First-principles data

Crystal	Space group	System	Theory	Remark	Result	expt.
monoclinic double perovskite NbYSr2O6	-	-	HSE06	-	high-frequency dielectric constant 3.99	-
palladosilicide (Pd2Si)	-	-	MS2	-	longitudinal elastic wave velocity 5.46 km s⁻¹; shear wave velocity 2.50 km s⁻¹; Debye temperature θD 340 K	Debye temperature 337 K (calorimetric, low-temperature specific heat)
3C-SiC	F-43m	on the r2SCAN structure	PBEsol	on the structure from r²SCAN, of the electrons alone, at long wavelengths	optical index n 2.66; optical anisotropy Δn 0.000	refractive index 2.7 (3C, zincblende, 298 K); SiC (moissanite, P63mc): size of the birefringence 0.043 (synthetic)
L12 Al3Sc	Pm-3m, no. 221	-	PBEsol	-	polycrystalline shear modulus G 75.2 GPa; isotropic modulus of elasticity E 177 GPa; polycrystalline Poisson's ratio ν 0.179; C11 190 GPa; C12 43.1 GPa; C13 43.1 GPa	shear modulus 68 GPa (L1_2, 298 K), Young's modulus 164.2 GPa (polycrystal, ultrasonic pulse echo), Poisson's ratio 0.22 (L1_2, 298 K)